* wurtzite ZnS (P63mc): revTPSS isotropic shear modulus 30.7 GPa, isotropic Young's modulus 80.7 GPa, isotropic Poisson's ratio 0.314, elastic constant C11 115 GPa, elastic constant C12 55.3 GPa, elastic constant C13 43.7 GPa; vs expt.: shear modulus 33.3 GPa (single crystal), Young's modulus 87.3 GPa (single crystal), Poisson's ratio 0.31 (single crystal), C11 122 GPa (single crystal, ultrasonic), C12 59 GPa (single crystal, ultrasonic), C13 50.9 GPa
* gadolinium orthoferrite (GdFeO3): r²SCAN0 isotropic shear modulus 97.4 GPa, isotropic Young's modulus 252 GPa, isotropic Poisson's ratio 0.295, elastic constant C11 316 GPa, elastic constant C12 149 GPa, elastic constant C13 154 GPa
* LaRu4P12 (Im-3): PBE+D3 isotropic shear modulus 105 GPa, isotropic Young's modulus 263 GPa, isotropic Poisson's ratio 0.253, elastic constant C11 313 GPa, elastic constant C12 109 GPa, elastic constant C13 109 GPa
* kalininite (ZnCr2S4): r²SCAN0 isotropic shear modulus 50.2 GPa, isotropic Young's modulus 129 GPa, isotropic Poisson's ratio 0.287, elastic constant C11 151 GPa, elastic constant C12 75.4 GPa, elastic constant C13 75.4 GPa